First-principles data

| formula | symmetry | system | theory | result | lab value |
|---|---|---|---|---|---|
| K2LaBiS4 | P2/m | - | DFT (PBEsol) | atomic volume 27 Å³/atom | - |
| 4H-SiC | P6_3mc, no. 186 | at 2.5 GPa | HSE06 hybrid DFT | calculated minimum direct energy gap 4.451 eV | SiC (cubic, F-43m) at ambient pressure: smallest direct gap 6.0 eV (300 K) |
| PbSi4C5 | I-4, no. 82 | - | DFT (PBEsol) | reciprocal of the direction-averaged inverse hole effective mass 0.489 m_0; GH 151.8 GPa; Hill Young's modulus EH 361.3 GPa; single-crystal elastic constant C11 365.9 GPa; single-crystal elastic constant C12 91.92 GPa | - |
| BeZn3Cd2S4Se2 | P1, no. 1 | - | DFT (PBEsol) | ε∞ (isotropic average) 6.459; direction-averaged n(0) 2.541 | - |
| Cd2Hg3STe4 | Cm, no. 8 | uniaxial strain ε = -0.8% along [010] | r2SCAN meta-GGA | lattice parameter a 23.68 Å; b lattice parameter 4.523 Å; lattice parameter c 6.440 Å; volumetric mass density 6.847 g/cc; ⟨dNN⟩ 2.721 Å; shortest Cd–neighbor distance in the first coordination shell 2.546 Å | - |
| BaSiF6 | Fm-3m, no. 225 | - | vdW-DF-cx | atomic volume 20 Å³/atom | BaSiF6 (R-3m): volume 13.08 Å³/atom (diffraction) |
| HfTaIr2 | Pm | - | r2SCAN meta-GGA | enthalpy of formation -0.8 eV/atom | - |
| ordered Hf0.8Zr0.2 | I4/m, no. 87 | - | r2SCAN meta-GGA | volumetric mass density 11.82 g/cc; ⟨dNN⟩ 3.142 Å; lattice parameter a 7.106 Å; lattice parameter c 4.481 Å; mean distance d_avg of the 12 nearest atoms from the Hf site 3.173 Å | - |